Simulation summary

Task: estimate the LAK result for HgCd2S2Se [P3m1] ((0001) biaxial strain, ε = -0.8%).
Answer: computed lowest direct bandgap 0.712 eV

Task: estimate the PBE result for WMo3S8 [P-6m2] (on the lattice of WMo3Se8).
Answer: computed lowest direct bandgap 1.091 eV

Task: estimate the PW91 result for cubic double perovskite Cs2NaBiI6 ((111)-plane biaxial strain: +1.5%, cell clamped out of plane).
Answer: computed lowest direct bandgap 2.362 eV

Task: estimate the HSE06@PBE result for GeSi3 [P2/m] (+1% uniaxial strain along [100], other dimensions held).
Answer: computed lowest direct bandgap 1.014 eV

Task: estimate the PBEsol0 result for Tl3SbTe3 [R3m].
Answer: computed lowest direct bandgap 1.643 eV

Q: What does r2SCAN+rVV10 give for CdZnSe2 [P-3m1]?
A: The computed lowest direct bandgap is 1.434 eV.
When CdZnSe2 (alloy, F-43m) is measured, the band gap is 2.1 eV (experimental value quoted from Adachi's 2009 compilation).

Q: What does HSE06@PBE give for sinoite (disilicon dinitride oxide) (+1% uniaxial deformation along [010])?
A: The computed lowest direct bandgap is 6.377 eV.

Task: estimate the r2SCAN+D3(BJ) result for sodium metagermanate [Cmc21].
Answer: computed lowest direct bandgap 4.057 eV